Calculated properties

geikielite (MgTiO3), (11-20)-oriented surface, slab thickness = 5.1 Å by r²SCAN -> calculated band gap 3.56 eV [lab value: bulk MgTiO3 (geikielite, R-3): band gap = 3.7 eV]
rhombohedral calcium nitride Ca2N [R-3m, No. 166], (11-20)-oriented surface, slab thickness = 8.9 Å by r²SCAN (remark: doubtful: it includes the strain energy of another functional's geometry) -> surface energy 0.96 J/m2
In4As3P [P-43m] by GFN1-xTB (tight binding) -> highest zone-centre vibration of the computed cell 319.6 cm⁻¹, energy of mixing from InP and InAs in the F-43m structure -18.68 meV/atom
Sn2S3Te [R-3m], As substituting for S, 1 in 12 by LDA -> substitution energy 1.56 eV
trigonal Al4TeSe2S [P3m1, No. 156], substitutional Sb on the Se site (site 1 of 2), substituted fraction x = 1/8 by PBE+D3(BJ) -> substitution energy 2.53 eV
Ge by HSEsol -> calculated smallest direct gap 0.257 eV
ordered InP0.5Sb0.5, thin film exposing the (11-20) face, t_film ≈ 9 Å, surface ∥ parent {110}_cubic, outermost Sb → As by PBE -> mean distance to the nearest neighbour 2.627 Å, height between the outermost atoms 7.243 Å, distance from a replaced site to the nearest atom of the rest of the film 2.673 Å
monoclinic titanium sulfide TiS3 [P21/m, No. 11], 2D sheet, 2 ML by revPBE -> ionization potential 5.37 eV
lanthanum nickel silicide LaNi2Si2, thin film exposing the (100) face, about 8 Å thick, orientation given in the ordered crystal's axes, with calcium in place of the outermost lanthanum by PBE -> calculated band gap 0.00 eV
trigonal ZrSiC2 [P3m1, No. 156], substitutional vanadium on the Si site (site 2 of 2), substituted fraction x = 1/8 by MACE-MPA-0 (machine-learned potential) -> substitution energy -0.18 eV
B2 CoAl [Pm-3m], Ni substituting for Co, 25% Ni by r²SCAN -> density of states within about 0.4 eV of the Fermi level 0.360 states/eV per atom, spin polarisation near the Fermi level 36.83 %, net spin moment of the cell 1.688 μB, largest spin moment on one atom 0.638 μB
AlH3 [R-3c], (11-20) surface, 11.0 Å film by r²SCAN -> electron affinity 4.28 eV
monoclinic ordered Sn0.25Si0.75O2 [C2, No. 5], neutral O vacancy (site 4 of 4), 24-site supercell by HSE06@PBE -> calculated widest gap near the Fermi level 5.392 eV, calculated gap between filled and empty levels 5.392 eV
monoclinic Cd2SeSO8 [Pm, No. 6] by PBE0 -> calculated widest gap near the Fermi level 4.813 eV, calculated gap between filled and empty levels 4.813 eV
orthorhombic cesium chloride CsCl [Cmmm, No. 65], biaxially strained by -3% in the (110) plane by LDA -> lattice constant a 5.453 Å, lattice constant b 5.720 Å, lattice constant c 3.856 Å
orthorhombic scandium titanium nitride ScTiN2 [Pmmn, No. 59], (010)-oriented surface, slab thickness = 6.6 Å by PBE -> work function 2.73 eV
BaNi2As2 [C2/m], (110) surface, 11.8 Å film by PET-OMat-S (machine-learned potential) -> surface energy 0.51 J/m2
monoclinic ordered Hf2.5Zr0.5N2 [Pm, No. 6] by PET-MAD-S 1.6 (machine-learned potential) -> volume 14.0 Å³/atom
monoclinic scandium lutetium oxide ScLuO3 [C2/m, No. 12], (001)-oriented surface, slab thickness = 17.6 Å by PW91 -> ionization potential 6.15 eV
tetragonal CSi5N8 [I-4, No. 82] by AM05 -> calculated widest gap near the Fermi level 2.200 eV, calculated gap between filled and empty levels 2.200 eV
B2 CoFe [Pm-3m], (110) surface, 9.9 Å film by PBE -> magnetic moment 2.21 μB/atom
orthorhombic tantalum niobium silicide Ta2NbSi6 [C222, No. 21], (001)-oriented surface, slab thickness = 13.1 Å by rev-vdW-DF2 -> density of states within about 0.2 eV of the Fermi level 0.657 states/eV per atom
Cs2SnICl5 [I4mm] by PBE -> electron effective mass 0.57 m_e
cassiterite (SnO2), (001)-oriented surface, slab thickness = 4.9 Å by PBE -> ionization potential 6.23 eV [lab value: SnO2 (rutile, P42/mnm): ionisation energy = 8.5 eV]